With HSE06, we obtain for ilmenite-type ZnSiO3 (at 10 GPa) a calculated E_gap of 6.47 eV.

With DD-RSH-CAM, we obtain for HgPb2Cl4 in C2/m (on the lattice of HgPb2Br4) a calculated E_gap of 3.65 eV.

With PBEsol, we obtain for A15 V3Ge in Pm-3n (+1.2% shear strain between [001] and [110]) a calculated E_gap of 0.00 eV. Measurements on unstrained V3Ge (A15, Pm-3n) find a band gap of 0 eV (a metal, no gap).

With HSEsol, we obtain for CrB-type YGe in Cmcm ((001) in-plane biaxial strain of +0.8%) a calculated E_gap of 0.00 eV. Experimentally, unstrained YGe (Cmcm) has a band gap of 0 eV (metallic, no gap).

Calculations on RuPt in P4/mmm with BEEF-vdW yield a calculated E_gap of 0.00 eV.

Calculations on GeSi2 in P-3m1 (+1% biaxial strain in the (0001) plane) with evGW@r2SCAN yield a calculated E_gap of 1.06 eV.

With HSE06, we obtain for In3Ga3P4Sb2 in P3m1 (+3% shear strain between [11-20] and [1-100]) a calculated E_gap of 0.00 eV.

With MS1, we obtain for ZrSSe in P3m1 (+3% biaxial strain in the (0001) plane, other dimensions held) a calculated E_gap of 1.14 eV. In experiments on unstrained ZrSSe (alloy, P-3m1), the band gap is 1.32 eV (optical absorption).

With r²SCAN, we obtain for Cd2Zn2SSe3 in Amm2 a calculated E_gap of 1.34 eV.

With HSE06, we obtain for Mg2CdHgSe4 in Pm ((100) in-plane biaxial strain of +0.5%) a calculated E_gap of 1.74 eV.

Calculations on scheelite CaWO4 ((001) in-plane biaxial strain of +0.75%) with RS-DDH yield a calculated E_gap of 6.71 eV.

Calculations on monoclinic As2Te3 (uniaxial strain ∥ [001]: -4.5%) with HSE06+D3(BJ) yield a calculated E_gap of 0.47 eV. In the lab, unstrained As2Te3 (monoclinic, C2/m) shows a band gap of 1.0 eV (0 K).

With HSE06, we obtain for NiCu2Si in I4/mmm a calculated E_gap of 0.00 eV.

With PBEsol+D3(BJ)-ATM+SOC, we obtain for BaMgOPo in P6_3mc ((0001) in-plane biaxial strain of +3%) a calculated E_gap of 1.29 eV.

With B1WC, we obtain for Zn5Se4Te in R3m a calculated E_gap of 1.30 eV.

With HSE06, we obtain for CaMg2N2O8 in P-3 a calculated E_gap of 6.86 eV.

Calculations on ScIn2AlN4 in Cmmm (at 6 GPa) with RS-DDH yield a calculated E_gap of 2.22 eV.

With PBEsol+D3, we obtain for BeCu2SiS4 in I-42m a calculated E_gap of 1.49 eV.

With DD-r2SCANH, we obtain for CsPOBrCl3 in P1 a calculated E_gap of 5.95 eV.

With r2SCAN+D3(BJ)-ATM, we obtain for Cs5CuO2Te in P4/mmm (at 1 GPa) a calculated E_gap of 0.98 eV.

With vdW-DF3-opt2, we obtain for Y3PS2 in P-3m1 a calculated E_gap of 0.00 eV.

Calculations on ErPtBi in F-43m (+1% biaxial strain in the (001) plane) with r²SCAN yield a calculated E_gap of 0.00 eV.

With ωB97X, we obtain for Si2O3 in P2_1/c a calculated E_gap of 6.53 eV.

With PBEsol, we obtain for MnPtF6 in R-3 (+2% uniaxial strain along [11-20]) a calculated E_gap of 0.71 eV.

Calculations on NbAu4 in I4/m (uniaxial strain ∥ [001]: -1.6%) with WC yield a calculated E_gap of 0.00 eV.

With MN12-SX, we obtain for CaPbF6 in R-3 a calculated E_gap of 4.92 eV.

With LDA, we obtain for HfMoS4 in C2/c a calculated E_gap of 0.00 eV.

With HSE03, we obtain for ScNbIn in I4mm a calculated E_gap of 0.00 eV.

With r2SCAN50+SOC, we obtain for La2Pd2O5 in P4_2/m (+1.5% [001]/[110] shear strain) a calculated E_gap of 6.59 eV.

Calculations on Al2Zr2Zn in I4/mmm with HSE06 yield a calculated E_gap of 0.00 eV.

Calculations on w-BN in P6_3mc (uniaxial strain ∥ [11-20]: +2.4%) with DD-r2SCANH yield a calculated E_gap of 7.33 eV. In the lab, unstrained BN (phase not stated) shows a band gap of 6.4 eV (300 K, indirect).

Calculations on Na4AuIBrCl in P2/m (+1.6% uniaxial strain along [001]) with r²SCAN yield a calculated E_gap of 2.74 eV.